crystal  space group  system  functional  average volume per atom [Å³/atom]  lab value
CsAgF₃ perovskite  I4/mcm, #140  +0.75% uniaxial strain along [110]  PET-MAD-S 1.6 (machine-learned potential)  17.4  unstrained CsAgF3 (I4/mcm): volume 17.94 Å³/atom (diffraction)
Ge2Y2O5  P-3m1  -  rVV10  15.1  -